DFT results

According to HSEsol, Ag16Be8Si8Te31S (P1) has a volume of 26.8 Å³/atom. According to r2SCAN+rVV10, CdAu2GeTeSe3 (Cm) has a volume of 26.4 Å³/atom. When BaGeF6 (R-3m) is measured, the volume is 13.63 Å³/atom (diffraction). According to DFT (r2SCAN), BaGeF6 (R-3m) has a volume of 13.8 Å³/atom. According to DFT (r2SCAN), Nb3P (P42/n) (spin polarization neglected) has a volume of 16.4 Å³/atom. According to DFT (r2SCAN), Zr2Ti2Co2Al5 (P2/m) has a volume of 16.5 Å³/atom. According to r2SCAN+rVV10, Cu2SnTe2Se (Imm2) has a volume of 26.4 Å³/atom. In experiments on BaHf(BO3)2 (R3c), the volume is 13.00 Å³/atom (295 K, diffraction). According to r2SCAN+rVV10, BaHf(BO3)2 (R-3c) has a volume of 12.8 Å³/atom. At the DFT (r2SCAN) level, Cu16Zn7CrSn8S32 (C2) shows a volume of 19.9 Å³/atom. According to DFT (r2SCAN), CuCdGaS3 (C2221) has a volume of 20.7 Å³/atom. According to r2SCAN+rVV10, RbYZnS3 (Cmcm) has a volume of 25.2 Å³/atom. At the DFT (r2SCAN) level, Ca3SbBO3 (P63/mmc) shows a volume of 18.2 Å³/atom. According to DFT (r2SCAN), ScAsO3 (P21/m) has a volume of 16.3 Å³/atom. At the r2SCANh level, V2SiO5 (P-1) shows a volume of 10.3 Å³/atom. According to DFT (r2SCAN), FeCo6Si3 (P21/m) has a volume of 10.7 Å³/atom. When ZrOS (P213) is measured, the volume is 15.40 Å³/atom (diffraction). At the hybrid DFT (HSE06) level, cubic ZrOS shows a volume of 15.4 Å³/atom. According to rev-vdW-DF2, Ge3TeS2 (P3m1) has a volume of 22.7 Å³/atom. When HfNi2 (Fd-3m) is measured, the volume is 13.72 Å³/atom (diffraction). According to DFT (r2SCAN), C15 HfNi2 (Fd-3m) has a volume of 13.5 Å³/atom. According to DFT (r2SCAN), Y4Sb3Se (R-3m) has a volume of 28.4 Å³/atom. According to hybrid DFT (HSE06), BeCdSi2As4 (I-42m) has a volume of 21.2 Å³/atom. According to r2SCAN+rVV10, In2AsSe (P4/mmm) has a volume of 23.4 Å³/atom. Experiment gives LaPO4 (P21/c) a volume of 12.74 Å³/atom (diffraction). According to r2SCAN+rVV10, LaPO4 (P21/c) has a volume of 12.7 Å³/atom. At the r2SCAN+rVV10 level, HfTe4 (P4/mcc) shows a volume of 31.3 Å³/atom. According to DFT (LDA), Ti5VRh6 (Immm) has a volume of 13.8 Å³/atom. At the DFT (r2SCAN) level, La3Ga8 (Immm) shows a volume of 22.1 Å³/atom.